Computed values

Calculations on TiCuB (space group Cmcm) with r2SCAN meta-GGA yield a theoretical band gap of 0.00 eV. Calculations on BeZn2Te3 (space group P3m1) with PBE0+SOC yield a theoretical band gap of 3.00 eV. With HSE06 hybrid DFT, we obtain for the (11-20) surface of Ba4CaTe5 (space group R-3m) (7.2 Å film) a theoretical band gap of 1.67 eV. Calculations on InGaSb₂ (indium gallium antimonide) (space group Pmc2₁, no. 26) with MS2 yield a theoretical band gap of 0.00 eV. When Ga0.5In0.5Sb (alloy, F-43m) is measured, the band gap is 0.34 eV. Calculations on the intermetallic Nb₃Au₂(110) surface (space group I4/mmm, no. 139) (4.8 Å thick) with HISS yield a theoretical band gap of 0.00 eV. With HISS, we obtain for the intermetallic Mn₂FeSn(110) surface (space group F-43m, no. 216) (4.2 Å thick) a theoretical band gap of 0.00 eV. With DFT (PBEsol), we obtain for the (11-20) surface of CsMgTlCl₆ (cesium magnesium thallium chloride) (space group P312, no. 149) (6.6 Å thick) a theoretical band gap of 1.93 eV. Calculations on the (11-20) surface of ZnSn2Bi (space group R3m) (6.5 Å film) with HSE06 hybrid DFT yield a theoretical band gap of 0.00 eV. With DFT (PBEsol), we obtain for the (001) surface of Sc₂BiO (scandium bismuth oxide) (space group P4/nmm, no. 129) (8.3 Å thick) a theoretical band gap of 0.00 eV. Calculations on an atomically thin sheet of MoTe₂ (molybdenum telluride) (space group P-6m2, no. 187) (1 monolayer) with DFT-LDA yield a theoretical band gap of 1.09 eV. Measurements on MoTe2 (P63/mmc) find an optical gap of 1.1 eV (monolayer, direct). Calculations on HfCoSi (hafnium cobalt silicide) (space group I4/mmm, no. 139) with HSE06 hybrid DFT yield a theoretical band gap of 0.00 eV. Calculations on CdMgZnS3 (space group Pm) with HSE06 hybrid DFT yield a theoretical band gap of 3.03 eV. Calculations on Sc₃Zr₂N₄ (scandium zirconium nitride) (space group R-3m, no. 166) with HSE06 hybrid DFT yield a theoretical band gap of 0.00 eV. Calculations on the (100) surface of ZrRu₂Si₂ (zirconium ruthenium silicide) (space group I4/mmm, no. 139) (6.1 Å thick) with r2SCAN meta-GGA yield a theoretical band gap of 0.00 eV. Calculations on the (100) surface of InGa₂P₃ (indium gallium phosphide) (space group C2, no. 5) (5.9 Å thick) with HSE06 hybrid DFT yield a theoretical band gap of 1.21 eV. Calculations on MgPdF4 (space group Cmmm) with HISS (remark: doubtful) yield a theoretical band gap of 2.38 eV. With PBEsol+DMFT, we obtain for Fe₃CoB₂ (iron cobalt boride) (space group Fmm2, no. 42) a theoretical band gap of 0.00 eV. Calculations on LiNbO3-type ZnSnO₃ with HSE06@PBE yield a theoretical band gap of 3.06 eV. When it is measured, the band gap is 3.4 eV. With DFT (PBEsol), we obtain for the Sc₂MnFeCGe₂(010) surface (space group Cm, no. 8) (7.3 Å thick) a theoretical band gap of 0.00 eV. Calculations on Ag₂S (silver sulfide) (space group P2₁2₁2₁, no. 19) with HISS yield a theoretical band gap of 0.39 eV. As measured, Ag2S (P21/c) has a band gap of 1.0 eV (diffuse reflectance spectroscopy). With HSEsol, we obtain for the (11-20) surface of MgBe2P2 (space group P-3m1) (12.7 Å film) a theoretical band gap of 1.37 eV. Calculations on KPH (space group P1, no. 1) with r2SCAN50 yield a theoretical band gap of 4.98 eV. With HSE06 hybrid DFT, we obtain for the Cu₂HgGeSe₂Te₂(110) surface (space group Fmm2, no. 42) (8.9 Å thick) a theoretical band gap of 0.36 eV. Calculations on intermetallic TaMo₃Rh₂Co₂ (space group Fmm2, no. 42) with GAM yield a theoretical band gap of 0.00 eV.